Ta4AlC3 (space group P63/mmc)
functional: BLYP
V/N: 13.3 Å³/atom
expt.: volume 12.64 Å³/atom (293 K, diffraction)

full-Heusler Ru2VSi
functional: rVV10
E_f: -0.48 eV per atom

1T-PtS2
functional: BLYP
remark: it relaxed far from the starting structure; the highest of several in any direction
zone-center LO phonon frequency: 303 cm⁻¹

barite-type PbSO4
functional: HSEsol
electronic contribution to the dielectric constant: 3.42

spinel CdCr2Se4
functional: RPBE
V/N: 23.7 Å³/atom
expt.: volume 22.07 Å³/atom (diffraction)

A15 V3Sn
functional: r2SCAN
local spin moment on V: 1.51 Bohr magnetons

melilite-type Sr2CdGe2OS6, at the r²SCAN equilibrium geometry
functional: HISS
calculated lowest direct bandgap: 4.23 eV
expt.: band gap 3.62 eV (tetragonal)

orthorhombic CaGeO3 perovskite
functional: revTPSS
K_0: 185 GPa
expt.: bulk modulus 194 GPa (orthorhombic perovskite, single crystal, high-pressure single-crystal X-ray diffraction)

α-KNO3 (space group No. 62)
functional: RPBE
V/N: 19.0 Å³/atom
expt.: volume 15.96 Å³/atom (298 K, diffraction)

Li2WO4 (lithium tungsten oxide) (space group No. 148)
functional: HSE06
calculated lowest direct bandgap: 6.95 eV

CuSe3Br (space group Pmna)
functional: revPBE
remark: it relaxed far from the starting structure
E_f: -0.12 eV per atom

PtSe2 (space group P-3m1)
functional: HSE06
remark: it relaxed far from the starting structure
calculated energy band gap: 1.47 eV
expt.: PtSe2 (1T, P-3m1): band gap 0.62 eV (film, bilayer, scanning tunneling spectroscopy)